- Fr₂LiMoBr₆ (francium lithium molybdenum bromide) in Fm3̄m: r²SCAN+U+rVV10 energy offset ΔE to the next same-spin valence band 0.12 eV
- Zn₄OS₃ in P4̄3m: DFT (r2SCAN) K0 91 GPa
- ZnGaAlTe₄ (zinc gallium aluminum telluride) in I4̄: r²SCAN+rVV10 convex hull distance ΔE_hull 1 meV atom⁻¹, energy of cohesion 3.14 eV/atom, volumetric mass density 5.28 g/cm³, formation energy with SOC -0.489 eV/atom
- Ba₄YbMn₃O₁₂ (barium ytterbium manganese oxide) in R3̄m: r²SCAN+U Mn 3d PDOS per atom integrated over occupied states 4.8, centroid of the occupied Mn 3d PDOS (EF = 0) -3.62 eV, O 2p PDOS per atom integrated over occupied states 5.1, centroid of the occupied O 2p PDOS (EF = 0) -2.09 eV
- YSc₂Ru₂ intermetallic in P4/mbm: DFT (r2SCAN) CIELAB lightness L* 78, a* (CIELAB colour) 0.00, yellowness (b*) 0.00, CIELAB chroma C* 1
- LaAuIn₆ intermetallic in P4/mmm: DFT (r2SCAN) ε2^inter(0.5 eV) 106, ε2^inter(0.75 eV) 46, ε2^inter(1 eV) 36, ε2^inter(1.25 eV) 34, ε2^inter(1.5 eV) 33, ε2^inter(2 eV) 29
- Zr₂Fe₃Ga intermetallic in P6₃/mmc: DFT (r2SCAN) net magnetization 0.00 μB/atom
- Sr₄CuMn₂O₉ (strontium copper manganese oxide) in P1: r²SCAN+U convex hull distance ΔE_hull 0.0 meV atom⁻¹, volumetric mass density 5.33 g/cm³
- ScIrAl₂ intermetallic in Cmcm: DFT (r2SCAN) second-order elastic constant C11 202 GPa, second-order elastic constant C12 84.5 GPa, second-order elastic constant C13 114 GPa, second-order elastic constant C22 190 GPa, second-order elastic constant C23 85.1 GPa, second-order elastic constant C33 152 GPa
- Cd₂MnSe₃ (cadmium manganese selenide) in Cc: r²SCAN+rVV10 largest sphere-integrated spin magnetic moment 4.26 μ_B, min E(other magnetic orders) − min E(altermagnetic orders) -2.8 meV per magnetic atom
- Fr2KAs in P63/mmc: r²SCAN+rVV10 K 3p PDOS per atom integrated over occupied states 6.0, occupied K 3p band center relative to the valence band maximum -14.93 eV, As 4s PDOS per atom integrated over occupied states 1.8, occupied As 4s band center relative to the valence band maximum -8.42 eV, As 4p PDOS per atom integrated over occupied states 4.7, occupied As 4p band center relative to the valence band maximum -0.35 eV
- BiSnSbO₆ in P312: DFT (r2SCAN) calculated bandgap 2.78 eV [observed: BiSnSbO6 (cubic pyrochlore, Fd-3m): band gap 2.83 eV (powder, UV-vis diffuse reflectance)]
- Na₄Al₃Si₃O₁₂(BH₄) in P4̄3n: DFT (r2SCAN) volume 12.8 Å³/atom
- MnAlGe in Cm: DFT (r2SCAN) modulus of elasticity in shear 67.5 GPa, elastic modulus 159 GPa, Poisson's ratio (μ) 0.18, volumetric mass density 6.02 g/cm³, incompressibility K 80.4 GPa, universal anisotropy index (5G_V/GR + KV/KR − 6) 1.2 [observed: MnAlGe (tetragonal, P4/nmm): density 5.65 g/cm³]
- RbLiWO₄ (rubidium lithium tungsten oxide) in Cc: DFT (r2SCAN) volume 18.6 Å³/atom
- C₇H₈BrNO₂ in P2₁/c: r²SCAN+rVV10 N 2p PDOS per atom integrated over occupied states 3.9, occupied N 2p band center relative to the valence band maximum -7.75 eV, Br 4p PDOS per atom integrated over occupied states 5.7, occupied Br 4p band center relative to the valence band maximum -0.43 eV
- Mn₇O₁₂ (manganese oxide) in Im3̄: r²SCAN+U modulus of elasticity in shear 89.9 GPa, elastic modulus 236 GPa, Poisson's ratio (μ) 0.31, volumetric mass density 5.03 g/cm³, incompressibility K 207 GPa, universal anisotropy index (5G_V/GR + KV/KR − 6) 0.00
- Y₃Zn₂Al intermetallic in P4/mmm: DFT (r2SCAN) ε2^inter(0.5 eV) 15, ε2^inter(0.75 eV) 10, ε2^inter(1 eV) 15, ε2^inter(1.25 eV) 20, ε2^inter(1.5 eV) 25, ε2^inter(2 eV) 23
- BaNp4O12 in C2/m: r²SCAN+U enthalpy of formation -3.06 eV/atom
- SiPN3 in P21: DFT (r2SCAN) second-order elastic constant C46 -6.1 GPa
- HgAuF₅ (mercury gold fluoride) in P1̄: r²SCAN+rVV10 first-neighbor distance r(Au–F) 1.93 Å, first-neighbor distance r(Hg–F) 2.13 Å
- NaErP₂S₆ in P1̄: DFT (r2SCAN) volume 22.4 Å³/atom
- RbLiGd2S4 in Cmcm: hybrid DFT (HSE06) calculated bandgap 2.82 eV
- V₅SiB₂ in I4/mcm: DFT (r2SCAN) volume-normalized absorption cross section of a small nanosphere in water (400–700 nm) 12 μm²/μm³, volume-normalized absorption cross section of a small nanosphere in water (700–1350 nm) 4.4 μm²/μm³